Task: estimate the HSE06 result for trigonal Ta3VS7Se (P3m1).
Answer: computed band gap 0.00 eV

Q: What does SCAN give for orthorhombic Si2GeSn (Pmma) (+0.8% uniaxial strain along [100])?
A: The electronic density of states near the Fermi level (within about 0.2 eV) is 0.085 states/eV per atom.

Task: estimate the PBEsol result for cubic CsKAgBiBr6 (F-43m) (+1.5% biaxial strain in the (110) plane).
Answer: ρ 4.571 g/cm^3, average nearest-neighbour interatomic distance 2.990 Å, shortest center-to-vertex distance in the K coordination polyhedron 3.881 Å, d_max from K to its first coordination shell 4.003 Å and strain component in the direction normal to (110) -1.578 %

Q: What does PBE give for rhombohedral K2MoCl3Br3 (R3m)?
A: The electronic density of states near the Fermi level (within about 0.2 eV) is 0.627 states/eV per atom, the electron spin polarization in an energy window around EF is 100 % and the maximum site-projected spin moment is 1.681 μ_B.

Task: estimate the GLLB-SC result for Mo4Te7S (Cm).
Answer: hole eff. mass (directional harmonic avg.) 3.275 m_0

Task: estimate the HSE06 result for monoclinic HfVO4 (P2_1) (remark: doubtful: the step to a band edge, which was taken from another method's bands, may not hold here).
Answer: computed band gap 1.97 eV

Q: What does PBE give for orthorhombic MgZn3S4 (Pmm2) (+1% biaxial strain in the (001) plane)?
A: The volume per atom is 21.0 Å³/atom.

Task: estimate the SevenNet-l3i5 (machine-learned potential) result for Al5Co2MnPtNi (Pm) (remark: without LO-TO splitting).
Answer: highest Γ-point phonon frequency 372 cm⁻¹

Task: estimate the PBE result for monoclinic KSbS2 (C2/c).
Answer: electron effective mass m* 0.49 m_0

Q: What does HSE03 give for trigonal In3GaTe2Se2 (P3m1) (+1% uniaxial strain along [1-100])?
A: The computed smallest valence-to-conduction band gap at the same k-point is 0.596 eV.

Task: estimate the GFN1-xTB (tight binding) result for CuPt-ordered In2PAs.
Answer: volume per atom 27.2 Å³/atom

Task: estimate the PBEsol result for monoclinic Ge3Si3N8 (Pm) (+0.75% uniaxial strain along [100]).
Answer: lattice parameter along the a axis 7.881 Å, lattice constant b 2.993 Å, unit-cell edge length c 7.843 Å, ρ 4.299 g/cm^3, average nearest-neighbour interatomic distance 1.771 Å and shortest center-to-vertex distance in the N coordination polyhedron 1.737 Å

Task: estimate the PBE result for orthorhombic KNa2AuO2 (Imm2).
Answer: formation enthalpy -0.82 eV atom⁻¹

Task: estimate the PBEsol result for tetragonal Ga7AlAs8 (P-4m2).
Answer: ρ 5.099 g/cm^3, average nearest-neighbour interatomic distance 2.451 Å, lattice parameter along the a axis 4.006 Å, unit-cell edge length c 22.62 Å and ⟨d⟩ from the As site to its 4 NNs 2.451 Å

Task: estimate the mBJ result for Ti2ZrO6 (Immm).
Answer: electron effective mass m* 1.69 m_0

Q: What does PBEsol give for wurtzite gallium(III) phosphide (P6_3mc)?
A: The volume per atom is 20.1 Å³/atom.
When GaP (F-43m) is measured, the volume is 20.24 Å³/atom (diffraction).